DFT results

In experiments on unstrained Fe (Im-3m), the volume is 11.70 Å³/atom (8 K, diffraction). DFT-PBE gives Fe (I4/mmm) (-2.4% biaxial strain in the (110) plane) a V/N of 10.5 Å3/atom. SCAN predicts that TaWCN (P3m1) has a N(E) within ~0.2 eV of E<sub>F</sub> of 0.286 states/eV per atom and an average electron speed at the Fermi level of 3.046 10⁵ m/s. As measured, unstrained GaAs (F-43m) has a volume of 22.59 Å³/atom (diffraction). DFT-PBE predicts that zincblende GaAs (-1% uniaxial strain along [001]) has a V/N of 23.9 Å3/atom. r2SCAN+rVV10 gives TaMoS2Te2 (P3m1) (at 1 GPa) a calculated band-gap energy of 0.00 eV. HSE06@PBE gives SnSi5Ge6 (C2) (-2% biaxial strain in the (010) plane) (remark: doubtful: the step to a band edge, which was taken from another method's bands, may not hold here) a calculated minimum direct band gap of 0.839 eV. PBE+D3(BJ) predicts that HfSSe (P3m1) (-0.75% uniaxial strain along [1-100]) has a calculated band-gap energy of 0.46 eV. DFT-PBEsol gives SrSn<sub>6</sub>N<sub>8</sub> (Imm2) a V/N of 18.4 Å3/atom. DFT (r2SCAN) predicts that CdCaO2 (P-4m2) has a conduction-band effective mass of 0.33 m0.